Crystal	Symmetry	Method	Bulk modulus [GPa]	measured
Fe2(S2)(SO4)2·22H2O	P-1	r2SCAN+rVV10	24	-
orthorhombic chromium mononitride	Pmmn, no. 59	DFT-PBEsol	278	CrN (Pnma): bulk modulus 243 GPa (zero-pressure modulus from compression)